DFT results

PET-OMat-S (machine-learned potential) predicts that ordered CdS₀.₅Te₀.₅ (P4̄m2) has a lowest optical phonon at the zone centre (negative if imaginary) of 42.85 cm⁻¹.

PET-OMAD-S (machine-learned potential) predicts that GaZn₂AgS₄ (Pmn2₁) has a lowest optical phonon at the zone centre (negative if imaginary) of 45.21 cm⁻¹.

DFT-PBEsol gives carborundum (SiC) (P3m1) (+2% strain applied along the [0001] axis) a lowest optical phonon at the zone centre (negative if imaginary) of 162.1 cm⁻¹, a mean electronic relative permittivity of 7.221, a long-wavelength refractive index (mean over directions) of 2.687 and a birefringence (extraordinary less ordinary index) of 0.074. As measured, unstrained SiC (3C, F-43m) has an electronic permittivity of 6.52 (index squared extrapolated to zero photon energy, refractive index extrapolation). As measured, unstrained SiC (moissanite, P63mc) has a size of the birefringence of 0.043 (synthetic). As measured, unstrained SiC (α, P63mc) has a refractive index of 2.68.

PET-OMat-S (machine-learned potential) predicts that Be2CuZnAl2 (Pm) has a lowest optical phonon at the zone centre (negative if imaginary) of -143.6 cm⁻¹.

GFN1-xTB (tight binding) gives Al₂Ga₃InP₆ (Pm) a lowest optical phonon at the zone centre (negative if imaginary) of 56.41 cm⁻¹.

DFT (LDA) gives cubic antiperovskite Ba₃NSb (Pm3̄m) a lowest optical phonon at the zone centre (negative if imaginary) of -196.1 cm⁻¹.

PET-MAD-S 1.6 (machine-learned potential) predicts that a sheet of SnI2 has a lowest optical phonon at the zone centre (negative if imaginary) of 57.03 cm⁻¹.

DFT-PBEsol predicts that an atomically thin sheet of stannous sulfide (SnS) has a lowest optical phonon at the zone centre (negative if imaginary) of 42.09 cm⁻¹.

PET-OMat-S (machine-learned potential) predicts that SnAs₂Se₄ (I4̄m2) has a lowest optical phonon at the zone centre (negative if imaginary) of -148.0 cm⁻¹.

PET-MAD-S 1.6 (machine-learned potential) predicts that ordered In₀.₅Ga₀.₅P₀.₅Sb₀.₅ (Pmm2) has a lowest optical phonon at the zone centre (negative if imaginary) of 64.83 cm⁻¹.

SevenNet-0+D3(BJ) (machine-learned potential) gives ordered CuIn₀.₅Al₀.₅O₂ (Imm2) a lowest optical phonon at the zone centre (negative if imaginary) of 26.17 cm⁻¹.

DFT-PBEsol predicts that dicobalt phosphide (Co₂P) (Fm3̄m) (under biaxial strain of +2.25% in the (001) plane, other dimensions fixed) has a lowest optical phonon at the zone centre (negative if imaginary) of 275.7 cm⁻¹.

DFT-PBEsol predicts that Al₂GaYN₄ (P4̄2m) (constrained to the InGaAl₂N₄ lattice) has a lowest optical phonon at the zone centre (negative if imaginary) of 165.9 cm⁻¹ and a mean electronic relative permittivity of 5.967.

DFT-PBEsol predicts that ordered PbTi₀.₅Zr₀.₅O₃ (I4mm) has a lowest optical phonon at the zone centre (negative if imaginary) of -25.75 cm⁻¹, a mean electronic relative permittivity of 6.876, a long-wavelength refractive index (mean over directions) of 2.622 and a birefringence (extraordinary less ordinary index) of -0.062. In the lab, PbTi0.5Zr0.5O3 (alloy, P4mm) shows a refractive index of 2.54 (film, ellipsometry at 633 nm). In the lab, PbTi0.5Zr0.5O3 (perovskite, P4mm) shows an electronic permittivity of 5.64 (film, spectroscopic ellipsometry).

DFT-PBE predicts that an atomically thin sheet of zirconium disulphide (ZrS₂) (both in-plane lattice constants changed by +1%) has a lowest optical phonon at the zone centre (negative if imaginary) of 142.3 cm⁻¹.

DFT-PBE gives In₂NAs (P4̄m2) a lowest optical phonon at the zone centre (negative if imaginary) of 69.38 cm⁻¹.

PET-OMat-S (machine-learned potential) gives VW₃GeSi₇ (Cm) a lowest optical phonon at the zone centre (negative if imaginary) of 97.73 cm⁻¹.

DFT-PBE gives layered hexagonal aluminium nitride (relaxed from P63/mmc) (remark: doubtful) a lowest optical phonon at the zone centre (negative if imaginary) of 201.3 cm⁻¹.

rigid-ion Morse (force field) predicts that cubic CaTiO3 (Pm-3m) has a lowest optical phonon at the zone centre (negative if imaginary) of 129.5 cm⁻¹.

PET-OMat-S (machine-learned potential) gives A15 V3Si (Pm-3n) (at 12 GPa) a lowest optical phonon at the zone centre (negative if imaginary) of 187.2 cm⁻¹.

DFT-PBEsol predicts that AgSrSF (P4/nmm) (-2.4% strain applied along the [001] axis) has a lowest optical phonon at the zone centre (negative if imaginary) of 44.13 cm⁻¹.

DFT-PBEsol gives C54 Al₂Ru (+1% strain applied along the [100] axis) a lowest optical phonon at the zone centre (negative if imaginary) of 125.4 cm⁻¹.

SevenNet-l3i5 (machine-learned potential) predicts that YScInN3 (P3m1) has a lowest optical phonon at the zone centre (negative if imaginary) of 105.8 cm⁻¹.

DFT-PBEsol gives hexagonal trirubidium antimonide a lowest optical phonon at the zone centre (negative if imaginary) of 30.28 cm⁻¹.